## AgIn (space group P-6m2)
LDA results
cell volume per atom: 19 A^3/atom

## WTiRu2O8 (space group P2/m), uniaxially strained by +1.5% along [001]
PBEsol results
cell volume per atom: 11 A^3/atom

## TaVS5 (space group I4mm)
PBEsol results
cell volume per atom: 31 A^3/atom

## NaAgSe (space group P4/nmm), biaxial ε∥ = -1.5%, (001) plane
LDA results
cell volume per atom: 20 A^3/atom

## Cs2FI (space group R-3m), pressure: 4.5 GPa
PBE results
cell volume per atom: 34 A^3/atom

## β-SbO2 (space group C2/c), +1.6% uniaxial strain along [001]
PET-OMat-S (machine-learned potential) results
cell volume per atom: 14 A^3/atom
experimental value: unstrained SbO2 (C2/c): volume = 12.66 Å³/atom (diffraction)

## HfZrTiS6 (space group P3m1)
PBE results
cell volume per atom: 18 A^3/atom

## ordered In0.6Ga0.4P0.4As0.6 (space group R3m)
PBEsol results
cell volume per atom: 25 A^3/atom

## B7N6P (space group I-4m2), biaxial ε∥ = +1.5%, (001) plane
PBEsol results
cell volume per atom: 7 A^3/atom

## FePtNi6 (space group Fm-3m), biaxial ε∥ = -2%, (111) plane
EAM (force field) results
cell volume per atom: 11 A^3/atom

## rhombohedral BaTiO3 (space group R3m)
LDA results
cell volume per atom: 12 A^3/atom
experimental value: volume = 12.83 Å³/atom (diffraction)

## ordered InTe0.25Se0.5S0.25 (space group R3m)
LDA results
cell volume per atom: 28 A^3/atom